rocksalt magnesium sulphide was studied in r2SCAN+rVV10, where its volume equals 17.4 Å³ per atom. Experimentally, it has a volume of 17.61 Å³/atom (diffraction).